SrHfTa2O8 (space group Cm) was studied in GGA-PBE (remark: doubtful: it includes the strain energy of another functional's geometry), where its formation energy equals -3.12 eV/atom.

Sc₂InGaAl₂N₆ (space group #5) was studied in GGA-PBEsol, where its formation energy equals -1.05 eV/atom.

RbKS3 (space group Cmc21) was studied in optB88-vdW, where its formation energy equals -1.16 eV/atom.

InAl7N4P4 (space group Cm) was studied in PET-MAD-S 1.6 (machine-learned potential), where its formation energy equals -0.81 eV/atom.

Within r2SCAN+D4, sodium hydrogen sulfide (NaHS) (space group #11) (remark: doubtful: it includes the strain energy of another functional's geometry) is found to have a formation energy of -0.86 eV/atom. In experiments on NaHS (R-3m), the formation enthalpy is -56.5 kcal/mol (298 K).

Within r2SCAN+D4, thallium gallium disulfide (TlGaS₂) (space group #156) is found to have a formation energy of -0.48 eV/atom.

GaScAl2B2N6 (space group Cm) was studied in PET-OMAD-S (machine-learned potential), where its formation energy equals -1.01 eV/atom.

RuPtCu₂Al₄ (space group #35) was studied in r2SCAN+rVV10 (remark: doubtful: it includes the strain energy of another functional's geometry), where its formation energy equals -0.66 eV/atom.

Within r²SCAN, ordered PbSi₁.₅Ge₂.₅ (space group #119) is found to have a formation energy of 0.18 eV/atom.

AuFeTe2 (space group P-3m1) was studied in AM05 (remark: doubtful: it includes the strain energy of another functional's geometry), where its formation energy equals 0.04 eV/atom.

Within GGA-PBEsol, BaSrHfZrO₆ (space group #82) (remark: doubtful: it includes the strain energy of another functional's geometry) is found to have a formation energy of -3.44 eV/atom.

Within PBE+D3(BJ), a sheet of TaSnSe₄ (space group #12) (1 layer) is found to have a formation energy of -0.45 eV/atom.

wurtzite mercury sulfide was studied in r²SCAN (remark: doubtful), where its formation energy equals -0.19 eV/atom. In experiments on HgS (α (cinnabar), P3121), the formation enthalpy is -58.2 kJ/mol (298 K).

Cd₃In₂SiO₈ (space group #8) was studied in GGA-PBE, where its formation energy equals -1.51 eV/atom.

Within MACE-MPA-0 (machine-learned potential), GaAl₆N₇ (space group #160) is found to have a formation energy of -1.32 eV/atom.

Within MACE-MPA-0+D3(BJ) (machine-learned potential), Al₃InB₂P₂As₄ (space group #5) is found to have a formation energy of -0.09 eV/atom.

Within GGA-PBEsol, CsRb₃Na₂O₆ (space group #25) is found to have a formation energy of -1.03 eV/atom.

A sheet of LaOBiSe2 was studied in MACE-MPA-0 (machine-learned potential), where its formation energy equals -1.78 eV/atom.

A sheet of TiVS₄ (space group #10) (1 layer) was studied in PBE+D3(BJ), where its formation energy equals -1.07 eV/atom.

Within GGA-PBE, Ir₉Ag₂Cu (space group #6) (remark: doubtful: it includes the strain energy of another functional's geometry) is found to have a formation energy of 0.20 eV/atom.

Within PET-OMat-S (machine-learned potential), NbW₃Se₃STe₄ (space group #6) (remark: doubtful: it includes the strain energy of another functional's geometry) is found to have a formation energy of -0.38 eV/atom.

Within GGA-PBEsol, ordered Hf₀.₅Ti₀.₅Si₂ (space group #38) is found to have a formation energy of -0.66 eV/atom.

Within vdW-DF, a sheet of ordered W₀.₅Mo₀.₅Te₂ (space group #6) (1 layer) is found to have a formation energy of 0.00 eV/atom.

Within PBE+D3(BJ), a sheet of CdSnS₃ (space group #160) (1 layer) is found to have a formation energy of -0.38 eV/atom.

Within GGA-PBEsol, BeHgZnTe3 (space group Cm) is found to have a formation energy of -0.27 eV/atom.

Within LDA, alpha-tungsten diphosphide (remark: doubtful: it includes the strain energy of another functional's geometry) is found to have a formation energy of -0.48 eV/atom.

auric oxide (Au₂O₃) (space group #43) was studied in GGA-PBEsol (remark: doubtful), where its formation energy equals -0.16 eV/atom. When it is measured, the formation enthalpy is -0.027 eV per atom (by differential scanning calorimetry).

NiFe (space group #12) was studied in PET-OMat-S (machine-learned potential), where its formation energy equals -0.03 eV/atom.

WAsBr (space group #6) was studied in LDA (remark: doubtful: it includes the strain energy of another functional's geometry), where its formation energy equals -0.10 eV/atom.

ZnAl₃C₃ (space group #160) was studied in r²SCAN (remark: doubtful: it includes the strain energy of another functional's geometry), where its formation energy equals 0.05 eV/atom.

hafnia (HfO₂) (space group #61) was studied in GGA-PBEsol, where its formation energy equals -3.68 eV/atom. When HfO2 (phase not stated) is measured, the formation enthalpy is -271 kcal/mol, or -3.92 eV/atom (298 K).

Y₂LuScTa₄O₁₆ (space group #5) was studied in LDA, where its formation energy equals -3.63 eV/atom.